| Compound | Symmetry | System | Functional | Remark | Volume per atom [Å³ per atom] | measured |
|---|---|---|---|---|---|---|
| rhombohedral AgLaSeTe | R3m | at 2 GPa | PBE+D3(BJ) | doubtful: the cells may differ in a second way, such as a distortion that only some of them made, so their differences needn't come from the stated change | 26.8 | - |
| HfGeSi2O8 | C222 | - | GGA-PBE | - | 10.7 | - |
| rocksalt nickelous oxide | - | +1.6% biaxial strain in the (110) plane | GGA-PBE | not the ground state | 9.5 | unstrained NiO (Fm-3m): volume 9.11 Å³/atom (diffraction) |
| tetragonal zirconium(IV) selenide | P42/nmc | - | GGA-PBE | - | 24.3 | - |
| orthorhombic AgCuIn2 | Pmm2 | at 16 GPa | GGA-PBEsol | - | 16.2 | - |
| tetragonal CdCuO2 | P4/mmm | - | rev-vdW-DF2 | - | 11.7 | - |
| trigonal SSn3Te2 | P-3m1 | +2% uniaxial strain along [0001] | GGA-PBE | - | 30.2 | - |
| monoclinic HfS2Se6Zr3 | Pm | -1.5% uniaxial strain along [010] | SevenNet-0+D3(BJ) (machine-learned potential) | - | 23.4 | - |
| monoclinic ordered Sn0.125Si0.875 | Pm | - | GFN1-xTB (tight binding) | - | 23.0 | - |
| SnSi3O8 | Cmmm | - | PET-MAD-S 1.6+D3(BJ) (machine-learned potential) | - | 8.7 | - |
| tetragonal vanadium(IV) oxide | P42nm | - | MACE-MPA-0 (machine-learned potential) | not the ground state; doubtful | 10.3 | VO2 (P21/c): volume 9.79 Å³/atom (diffraction) |
| orthorhombic AsCa2Li2Sb | Pmm2 | +1.2% uniaxial strain along [100] | GGA-PBE | - | 24.1 | - |